Simulation summary

crystal  symmetry  case  lab value  theory  remark  result
ScZn  Fd-3m  -  ScZn (Pm-3m): volume = 18.80 Å³/atom (diffraction)  DFT-LDA  -  volume 17 Å³ per atom
cubic magnesium silicide  -  uniaxial strain ∥ [001]: +3%  unstrained Mg2Si (Fm-3m): electron mobility = 405 cm²/(V s) (300 K, Hall mobility); unstrained Mg2Si (antifluorite, Fm-3m): hole mobility = 70 cm²/(V s) (298 K)  PBEsol on HSE06 bands + spin-orbit coupling  -  electron mobility at 300 K (mean over directions) 445.3 cm²/(V s); electron mobility at 300 K (along the stress) 517.5 cm²/(V s); electron mobility at 300 K (across the stress, on average) 409.2 cm²/(V s); hole mobility at 300 K (mean over directions) 215.2 cm²/(V s); hole mobility at 300 K (along the stress) 189.3 cm²/(V s); hole mobility at 300 K (across the stress, on average) 228.2 cm²/(V s)
thallium bismuth telluride (TlBiTe2)  No. 166  -  -  DFT-LDA  doubtful: the gap is so narrow that the bands may be crossed or inverted  calculated smallest direct gap 0.045 eV
zinc-blende ZnS  F-43m  -  thermal conductivity = 27 W/(m K) (cubic, single crystal, undoped)  DFT (PBEsol)  -  mean lattice thermal conductivity at 300 K 44.78 W/(m K); mean lattice thermal conductivity at 300 K with a single isotope of each element 52.00 W/(m K)
lithium zinc thiophosphate (LiZnPS4)  No. 82  -  volume = 20.96 Å³/atom (diffraction)  DFT (PBEsol)  -  volume 21 Å³ per atom
C1 Mo1 W1  No. 31  -  -  PET-OMAD-S (machine-learned potential)  -  formation energy -0.1 eV per atom
B2NAs  P-4m2  at 3 GPa  -  PET-OMat-S (machine-learned potential)  -  volume 10 Å³ per atom
zinc-blende CdTe  F-43m  at 1 GPa  CdTe (zincblende, F-43m) at ambient pressure: electron mass = 0.11 m_e (300 K)  PBE+D3  -  mean electron effective mass 0.07 electron masses
cubic antiperovskite Sr3NSb  -  +2.4% equibiaxial strain in (111), other strain components zero  -  PET-OMAD-S+D3(BJ) (machine-learned potential)  -  energy relative to the unstrained cell 11.62 meV/atom; mean in-plane stress, positive in tension 2.840 GPa
C4 Si3 Ti1  No. 115  -  -  r2SCAN meta-GGA  doubtful  mean electron effective mass 0.38 electron masses
B2 Co3 Y1  No. 191  -  Debye temperature = 573 K (calorimetric, specific heat)  PET-OMAD-S (machine-learned potential)  -  elastic constant C44 127.3 GPa; Poisson's ratio (Hill average) 0.275; longitudinal speed of sound in a polycrystal 6.838 km/s; transverse speed of sound in a polycrystal 3.807 km/s; elastic Debye temperature 576.2 K
cubic Laves phase SrPd2  No. 227  -  volume = 19.77 Å³/atom (diffraction)  DFT (PBEsol)  -  volume 20 Å³ per atom
titanium nitride (TiN)  -  -  C44 = 163 GPa (cubic), Poisson's ratio = 0.222 (ceramic, hot isostatically pressed at 180 MPa, about 99.3% dense, vibrating discs), longitudinal speed of sound = 9.4 km/s (Brillouin scattering), transverse speed of sound = 5.72 km/s (Brillouin scattering), Debye temperature = 636 K (rock-salt (B1))  DFT (PBEsol)  -  elastic constant C44 174.1 GPa; Poisson's ratio (Hill average) 0.223; longitudinal speed of sound in a polycrystal 10.20 km/s; transverse speed of sound in a polycrystal 6.091 km/s; elastic Debye temperature 954.7 K
AlB2-type yttrium diboride  No. 191  (10-10) biaxial strain, ε = -1.5%  unstrained YB2 (P6/mmm): resistivity = 39 μΩ cm (300 K)  r2SCAN meta-GGA  -  resistivity at 300 K 14 μΩ cm
ferroelectric lithium niobate  -  -  smallest direct gap = 4.3 eV (single crystal, 298 K, direct transition)  DFT (PBEsol)  -  calculated smallest direct gap 3.499 eV
AlB2-type hafnium diboride  -  at 5 GPa  -  DFT (PBEsol)  -  change in volume -1.832 %
AlBN2  R3m  -3% biaxial strain in the (11-20) plane  -  PBE0@PBE  -  calculated band gap 5.0 eV
cubic lithium antimonide  -  uniaxial strain ∥ [110]: -1.6%  unstrained Li3Sb (Fm-3m): volume = 17.64 Å³/atom (diffraction)  DFT (PBE)  -  volume 18 Å³ per atom
frankdicksonite (barium fluoride)  -  -  longitudinal speed of sound = 4.342 km/s (fluorite, 298 K, Hill average, pulse superposition), transverse speed of sound = 2.284 km/s (fluorite, 298 K, Hill average, pulse superposition), Debye temperature = 294 K (CaF2 type, 298 K, diffraction, X-ray Debye-Waller factors)  DFT-LDA  -  longitudinal speed of sound in a polycrystal 4.559 km/s; transverse speed of sound in a polycrystal 2.283 km/s; elastic Debye temperature 287.4 K
aluminum arsenide (AlAs)  -  -  volume = 22.67 Å³/atom (diffraction)  PBEsol+D3(BJ)  -  volume 23 Å³ per atom
Sr3CaS4  Pm-3m  -  -  DFT (PBEsol)  -  formation energy -2.2 eV per atom
L21 ScNi2Sn  -  -  a = 6.228 Å (diffraction)  DFT (PBEsol)  -  density 7.920 g/cm³; mean distance to the nearest neighbour 2.675 Å; lattice constant a 6.177 Å; mean distance from the Sn site to its 8 nearest neighbours 2.675 Å
cristobalite-type boron phosphate  No. 82  at 3 GPa  -  DFT (PBEsol)  -  lowest optical phonon at the zone centre (negative if imaginary) 241.4 cm⁻¹; mean lattice thermal conductivity at 300 K 55.18 W/(m K); lattice thermal conductivity across the c axis at 300 K 56.80 W/(m K); mean lattice thermal conductivity at 300 K with a single isotope of each element 55.46 W/(m K)
B1 cadmium oxide  -  at 4 GPa  CdO (Fm-3m) at ambient pressure: volume = 12.94 Å³/atom (diffraction)  DFT (PBEsol)  -  volume 13 Å³ per atom